r2SCAN predicts that SrPbIn2Al2Te8 (space group P422) has a volume of 35.2 Å³/atom.
PBEsol gives Nb6Fe7 (space group R-3m) (P = 2 GPa) a lattice constant a of 4.788 Å, a lattice constant c of 26.24 Å, a density of 9.069 g/cm³, a mean distance to the nearest neighbour of 2.521 Å, a shortest distance from Nb to its first shell of neighbours of 2.594 Å and a longest distance from Nb to its first shell of neighbours of 3.060 Å.
vdW-DF2 predicts that Zr2TaS5Te (space group Cm) (-1% biaxial strain in the (001) plane) (remark: doubtful) has a density of states within about 0.2 eV of the Fermi level of 0.441 states/eV per atom.
HSE12 predicts that CH3Cl (space group Cmc21) has a calculated band gap of 7.64 eV.
Experiment gives C14H8ClNO2 (P212121) a = 6.819, b = 7.706, c = 21.749 Å (294 K, diffraction, on the paper's own axes). r²SCAN+D3(BJ) gives C14H8ClNO2 (space group P212121) a lattice constant a of 6.758 Å, a lattice constant c of 21.59 Å, a density of 1.587 g/cm³, a mean distance to the nearest neighbour of 1.185 Å, a shortest distance from Cl to its first shell of neighbours of 1.730 Å and a longest distance from Cl to its first shell of neighbours of 1.730 Å.
OFR2 gives HfPo (space group F-43m) a calculated band gap of 0.00 eV.
HSE06 gives MnAu8Cu2 (space group C2/m) ((100) in-plane biaxial strain of +1.5%) a calculated band gap of 0.00 eV.
LDA gives dhcp palladium (space group P63/mmc) a density of states within about 0.2 eV of the Fermi level of 2.080 states/eV per atom and a mean Fermi velocity of 2.480 10⁵ m/s.